DFT results

- AsSF (P21/m): r2SCAN+rVV10 (remark: without LO-TO splitting) highest zone-center phonon 530 cm⁻¹
- brownmillerite-type Sr2Fe2O5 (Ima2): r2SCAN+U (remark: without LO-TO splitting) highest zone-center phonon 696 cm⁻¹; vs measured: highest zone-centre phonon = 660 cm⁻¹ (Raman)